Computed values

Crystal  Symmetry  Case  Method  Remark  Result  lab value
HfTiNiSi3(010) surface  Amm2  t_film = 3.7 Å  PBEsol  -  mean nearest-neighbor separation 2.405 Å; separation of the film's two opposite outermost atomic planes 3.128 Å; shortest nearest-neighbor distance 2.247 Å  -
TiPt4S3Se7  P3m1  neutral Se-on-S antisite (site 3 of 3), 45-atom host supercell, chemical potentials taken from the elemental phases  rVV10  -  energy of formation 0.10 eV  -
Ba3Ag2Sn2  C2/m  (001) surface, 7.8 Å film  r2SCAN+SOC  -  work function φ 2.56 eV  -
KGaPo2(100) surface  I4/mcm  t_film = 8.7 Å  r2SCAN  -  electron affinity χ 3.75 eV  -
La3Se2S  P-3m1  neutral Se-on-S antisite, supercell size: 24 atoms  r2SCAN  -  average outward breathing displacement of the defect's nearest neighbours 0.080 Å; largest host-atom relaxation distance 0.080 Å  -
PtAg8  I4/mmm  Pd on the Ag site (next to 10 Ag and 2 Pt), sublattice concentration 1/24  r2SCAN+SOC  -  density of states within about 0.4 eV of the Fermi energy 0.269 states/eV per atom  -
SnGe3Si  Cm  N substituting for Ge (site 1 of 6), 1 in 18  vdW-DF3-opt2  -  computed HOMO-LUMO energy gap ΔE_HL 0.000 eV  -
TiW3N4  Imm2  neutral N self-interstitial, supercell size: 32 atoms  PBEsol+DMFT  -  largest persistent d-electron local moment in the paramagnet 0.059 μ_B; instantaneous d-shell moment (maximum over sites) 1.452 μ_B  -
ordered GaSe0.5S0.5  Pm  freestanding sheet, 2 monolayers  HSE12s  doubtful  electron effective mass m* 0.42 m_e  -
SrSeO4 (strontium selenate)  I41/a  (001) surface, t_film = 9.1 Å  PBEsol  -  electron affinity χ 3.54 eV  -
Sr2HfSnO6(100) surface  I4/m  t_film = 8.5 Å  LDA  -  computed E_gap 2.42 eV  -
ordered Mg0.5Zn0.5La  P4/mmm  Zr on the La site, sublattice concentration 1/16  r2SCAN  -  substitution energy 0.90 eV  -
Ca2SiO4 (dicalcium silicate)  C2/c  (001) surface, t_film = 5.9 Å  HSE06  -  valence band maximum below the vacuum level 7.44 eV  -
BaRhGe3(100) surface  I4mm  t_film = 11.3 Å  LDA  -  density of states within about 0.2 eV of the Fermi energy 0.489 states/eV per atom  -
Ca2Ag  I4/mmm  -  MACE-MPA-0 (machine-learned potential)  -  lowest optical phonon frequency at Γ (imaginary shown as negative) 98.37 cm-1  -
Y3MnAl3SiGe  P-6  -  PBEsol  -  formation enthalpy -0.66 eV per atom  -
V4Mo3  R-3m  -  PBEsol  -  lowest optical phonon frequency at Γ (imaginary shown as negative) 171.4 cm-1  -
ScAuIn  P-62m  -  HSE06  -  density of states within about 0.4 eV of the Fermi energy 0.255 states/eV per atom  -
BaMgZr2O6  I-42m  -  HSE06  -  crystallographic density D_x 5.524 g/cm^3; mean nearest-neighbor separation 2.171 Å; unit-cell parameter a 5.665 Å; lattice parameter c 8.245 Å; mean Ba–neighbor distance (12 nearest neighbors) 2.909 Å; mean Mg–neighbor distance (12 nearest neighbors) 2.857 Å  -
YCu4Ga6  P-6m2  -  r2SCAN  -  density of states within about 0.4 eV of the Fermi energy 0.300 states/eV per atom  -
CuV2O6  P-1  -  PBEsol  -  maximum atom-resolved spin moment 0.562 μ_B  ordered moment = 0.7 μB (triclinic, for Cu, 0 K, powder neutron diffraction with NMR extrapolation)
Rh3Ni5  Cmmm  -  rMS-RPBEl  -  density of states within about 0.4 eV of the Fermi energy 1.350 states/eV per atom; electron spin polarization in an energy window around E_F -26.00 %; maximum atom-resolved spin moment 0.779 μ_B  -
CoPd(10-10) surface  P-3m1  t_film = 9.1 Å  WC  doubtful: it includes the strain energy of another functional's geometry  surface energy σ 2.18 J m⁻²  -
PbAl2ZrO6(11-20) surface  P-3m1  t_film = 3.4 Å  HSE06  -  valence band maximum below the vacuum level 5.71 eV  -
Nb3CrAl2C2  P3m1  neutral vacancy on the Al sublattice (12-fold site), supercell size: 32 atoms  MS1  -  density of states within about 0.4 eV of the Fermi energy 0.509 states/eV per atom  -
Ti2Ge  P31m  Si on the Ge site (site 1 of 2), sublattice concentration 1/9  r2SCAN  -  density of states within about 0.4 eV of the Fermi energy 0.647 states/eV per atom  -
orthorhombic ZnSiN2  Pna21  Cu substituting for Zn, 1 in 8  vdW-DF-C09  doubtful: it includes the strain energy of another functional's geometry  substitution energy 2.42 eV  -
Ba2CuZn(010) surface  Amm2  t_film = 14.0 Å  PBEsol  -  surface energy σ 0.53 J m⁻²  -
HgHI  P1  freestanding sheet, 1 layer thick  rev-vdW-DF2  -  electron effective mass m* 0.29 m_e  -
Ca2Cu4PtGe3  P-4m2  neutral Pt-on-Ge antisite (4-fold site), supercell size: 30 atoms  optB88-vdW  -  density of states within about 0.4 eV of the Fermi energy 0.410 states/eV per atom  -
K2NaMnCl6  I4/m  neutral Cl self-interstitial, 30-atom host supercell, chemical potentials taken from the elemental phases  PBEsol  doubtful: this method may have relaxed the cell to another structure than the given one  energy of formation 0.90 eV  -
Nb3Mo4  R3m  neutral vacancy on the Mo sublattice (next to 7 Mo and 7 Nb), molybdenum-rich, 28 atoms/cell  SevenNet-l3i5 (machine-learned potential)  -  energy of formation 3.26 eV  -